Computed values

CuSi (P63/mmc, No. 194) by OFR2 -> cell volume per atom 16.6 Å3/atom
Pd3TeSSe4 (P3m1, No. 156), biaxially strained by +1% in the (0001) plane by r2SCAN+D3(BJ) -> cell volume per atom 20.1 Å3/atom
MoRu5Si4 (P4/mmm) by PBEsol -> cell volume per atom 12.7 Å3/atom
Fe5Pt2PdNi2 (P4/mmm, No. 123) by PBEsol -> cell volume per atom 12.4 Å3/atom
ytterbium orthoarsenate (I41/amd, No. 141), under uniaxial strain of -3% in the [001] direction by r2SCAN -> cell volume per atom 12.4 Å3/atom; vs lab value: unstrained YbAsO4 (I41/amd): volume 12.64 Å³/atom (293 K, diffraction)
Au8Ag3 (C2/m, No. 12), biaxially strained by +1.5% in the (001) plane by r2SCAN -> cell volume per atom 17.6 Å3/atom
In5GaSb6 (P3m1, No. 156), at 8 GPa by r2SCAN -> cell volume per atom 30.0 Å3/atom
MgPd4Ag4 (I4/mmm, No. 139), biaxially strained by +3% in the (110) plane by MACE-MPA-0 (machine-learned potential) -> cell volume per atom 16.9 Å3/atom
C7H8Se (P21), at 1 GPa by r2SCAN+D3(BJ) -> cell volume per atom 9.7 Å3/atom
CoFeBi2O8 (Cmmm, No. 65), at 3 GPa by r2SCAN -> cell volume per atom 11.5 Å3/atom
ThRhAs (P4/nmm, No. 129) by r2SCAN -> cell volume per atom 22.6 Å3/atom
SnPb2Si13 (P-42m, No. 111), biaxially strained by -2.4% in the (001) plane by GFN1-xTB (tight binding) -> cell volume per atom 24.1 Å3/atom
Ge2Sb2Se5 (P-3m1, No. 164), under uniaxial strain of +0.5% in the [1-100] direction by rev-vdW-DF2 -> cell volume per atom 25.3 Å3/atom
InGa2TeSe2 (P3m1, No. 156), biaxially strained by +2% in the (0001) plane by rev-vdW-DF2 -> cell volume per atom 29.1 Å3/atom
Mg2InSbO6 (R3), +2% uniaxial strain along [0001] by PBEsol -> cell volume per atom 11.4 Å3/atom
YPdGeSi (Cmcm, No. 63), biaxially strained by +0.5% in the (010) plane by PET-MAD-S 1.6 (machine-learned potential) -> cell volume per atom 18.6 Å3/atom
HfZrO4 (Cmmm) by SevenNet-0 (machine-learned potential) -> cell volume per atom 13.0 Å3/atom
Sr2FeTaO6 (P4/mmm), +1% biaxial strain in the (001) plane by PET-OMat-S (machine-learned potential) -> cell volume per atom 13.2 Å3/atom; vs lab value: unstrained Sr2FeTaO6 (P21/c): volume 12.57 Å³/atom (diffraction)
NaBi2TaO6 (R3), R3 order with 46% unlike pairs by MACE-MPA-0 (machine-learned potential) -> cell volume per atom 15.1 Å3/atom
MgCa2ZnO4 (Pmm2, No. 25) by r2SCAN+D3(BJ) -> cell volume per atom 13.9 Å3/atom
Li2Ba2AsBi (Pmma, No. 51) by PET-OMAD-S (machine-learned potential) -> cell volume per atom 29.4 Å3/atom
Mg3SSeTe (Imm2) by PBEsol -> cell volume per atom 27.0 Å3/atom
ZrTiV3Fe (R3m, No. 160) by PBEsol -> cell volume per atom 14.5 Å3/atom
InAl2B2As5 (C2), Cm order with 53% unlike pairs by r2SCAN -> cell volume per atom 19.8 Å3/atom
C2H2N2S2 (Pbca), at 4.5 GPa by LDA -> cell volume per atom 10.8 Å3/atom; vs lab value: C2H2N2S2 (Pbca) at ambient pressure: volume 14.53 Å³/atom (296 K, diffraction)
Ba2Mg2Sb3 (C2/m, No. 12), under uniaxial strain of -0.5% in the [001] direction by PET-OMat-S (machine-learned potential) -> cell volume per atom 35.0 Å3/atom
LaCoGa5 (P4/mmm, No. 123) by PBEsol -> cell volume per atom 18.1 Å3/atom
PrIrSi (P4/nmm, No. 129) by r2SCAN -> cell volume per atom 20.5 Å3/atom
V3ZnN2 (P63/mmc, No. 194) by PBEsol -> cell volume per atom 10.3 Å3/atom
kesterite copper zinc tin sulphide, under uniaxial strain of -3.6% in the [110] direction by SG4 -> cell volume per atom 19.1 Å3/atom; vs lab value: unstrained Cu2ZnSnS4 (I-4): volume 20.02 Å³/atom (293 K, diffraction)
KSmSe2 (R-3m, No. 166) by MACE-MPA-0 (machine-learned potential) -> cell volume per atom 31.1 Å3/atom
barium metatitanate (P3m1, No. 156) by PBEsol+U -> cell volume per atom 13.7 Å3/atom; vs lab value: BaTiO3 (R3m): volume 12.84 Å³/atom (diffraction)